| Formula | Symmetry | System | Theory | Result | experiment |
|---|---|---|---|---|---|
| MgO | Fm-3m | Cu substituting for Mg, 1 in 16 | LDA (VWN) | net spin moment of the cell 1 μB; largest spin moment on one atom 0.603 μB | - |
| CrSiTe3 | R-3 | sheet, 1 layer | rev-vdW-DF2 | electron affinity 4.70 eV | - |
| Al2TaTi | C2/m, no. 12 | - | DFT (LDA) | lattice constant a 11.75 Å; lattice constant b 3.929 Å; lattice constant c 8.999 Å | - |
| L10 AuCu | P4/mmm | - | DFT-PBEsol | energy of formation -0.06 eV per atom | formation enthalpy = -18 kJ/mol, or -0.0932 eV per atom (at 320 K, by liquid tin solution calorimetry) |